Simulation summary

crystal & case & theory & atomic volume [A^3/atom] & experiment \\
\hline
fcc palladium & ε$_{biax}$ = +0.75% in the (111) plane & rMS-RPBEl & 14.9 & unstrained Pd (Fm-3m): volume 14.71 Å³/atom (diffraction) \\